At the SOGGA level, ordered Cd0.25Zn0.75Se0.5Te0.5 in Pm, No. 6 shows a V/N of 26 Å^3/atom. At the r²SCAN level, CuAgMo3Ti3 in R3, No. 146 shows a V/N of 16 Å^3/atom. At the PET-OMat-S (machine-learned potential) level, Ga4BAs3Sb2 in R3m shows a V/N of 24 Å^3/atom. According to SOGGA, VPbO2H in P4/mmm, No. 123 (remark: not the ground state; doubtful) has a V/N of 11 Å^3/atom. Experiment gives unstrained Ni4W (I4/m) a volume of 11.67 Å³/atom (diffraction). At the GGA-PBEsol level, Ni4W in I4/m, No. 87 (-1% strain applied along the [100] axis) shows a V/N of 11 Å^3/atom. According to PET-OMat-S (machine-learned potential), Cu2AgB in R3m has a V/N of 12 Å^3/atom. At the r²SCAN level, Sn2C3Si3 in Cmm2, No. 35 shows a V/N of 16 Å^3/atom. At the PET-OMAD-S (machine-learned potential) level, Sn3Ag6AuCu2 in C2/m, No. 12 shows a V/N of 17 Å^3/atom. According to SCAN+rVV10, ordered In0.75Al0.25As in P3m1, No. 156 has a V/N of 27 Å^3/atom. At the r²SCAN+SOC level, RuCu7 in P4/mmm shows a V/N of 12 Å^3/atom. According to PET-OMAD-S (machine-learned potential), Si5Sn in P3m1, No. 156 has a V/N of 22 Å^3/atom. At the r²SCAN level, Zn2Cd4SeS3Te2 in C2, No. 5 shows a V/N of 27 Å^3/atom. At the r²SCAN level, SrCaNI in P-3m1 (-1% biaxial strain in the (0001) plane) shows a V/N of 24 Å^3/atom. At the revTPSS level, ScAcTeO6 in P312, No. 149 (-1% strain applied along the [0001] axis) shows a V/N of 15 Å^3/atom. According to r²SCAN, Ti2ZrHf3N6 in P4/mmm, No. 123 has a V/N of 11 Å^3/atom. According to HISS, ordered In0.8Al0.2Sb in I-4m2, No. 119 has a V/N of 33 Å^3/atom. According to HSE, GaAuLaBa in F-43m, No. 216 has a V/N of 30 Å^3/atom. At the LDA level, Li2CsTeCl in I4mm, No. 107 shows a V/N of 26 Å^3/atom. According to GGA-PBEsol, AlAuHf in Amm2, No. 38 (remark: doubtful: it relaxed to a cell whose proportions differ from the given one's by over 8%) has a V/N of 18 Å^3/atom. According to PET-OMAD-S (machine-learned potential), AgYSeS in P3m1, No. 156 (superlattice period 2 + 2) has a V/N of 24 Å^3/atom. According to r²SCAN, InAgMg2Se4 in I-42m, No. 121 ((100) in-plane biaxial strain of +1.5%) has a V/N of 27 Å^3/atom. At the optB88-vdW level, LaNb2Ir2 in Fmmm shows a V/N of 21 Å^3/atom. According to LDA, NaLuTe2 in R-3m has a V/N of 28 Å^3/atom. According to LDA, beta-diniobium nitride in P-31m, No. 162 has a V/N of 13 Å^3/atom.